First-principles data

| formula | symmetry | case | theory | result | measured |
|---|---|---|---|---|---|
| hexagonal FeCu | P-6m2, no. 187 | -3% biaxial strain in (10-10), no Poisson relaxation | MACE-MPA-0 (machine-learned potential) | energy relative to the unstrained cell 21.89 meV/atom; mean in-plane stress, positive in tension -10.71 GPa | - |
| Nb2CAs MAX phase | - | - | PW91 | computed band gap 0.00 eV | band gap = 0 eV (a metal, no gap) |
| PbSnTe2 | Pmm2 | - | CHGNet 0.3.0 (machine-learned potential) | lowest optical phonon at the zone centre (negative if imaginary) 20.68 cm⁻¹ | - |
| tetragonal Sn2KCl5 | I4/mcm, no. 140 | P = 4 GPa | HSE06 hybrid DFT | computed band gap 3.62 eV | - |
| MnP-type NiSi | Pnma | - | r2SCAN meta-GGA | volume 11.9 Å³/atom | volume = 12.10 Å³/atom (diffraction) |
| hexagonal SiSn | P6_3mc, no. 186 | - | MACE-MPA-0 (machine-learned potential) | lowest optical phonon at the zone centre (negative if imaginary) 67.31 cm⁻¹ | - |
| trigonal NiRu2 | P-3m1, no. 164 | - | DFT-LDA | density of states within about 0.2 eV of the Fermi level 1.355 states/eV per atom; mean Fermi velocity 3.775 10⁵ m/s | - |
| Cu3SbSe4 | I-42m | +3% biaxial strain in the (001) plane, other dimensions held | DFT (PBEsol) | density of states within about 0.2 eV of the Fermi level 0.392 states/eV per atom; energy relative to the unstrained cell 16.93 meV/atom; mean in-plane stress, positive in tension 3.866 GPa | - |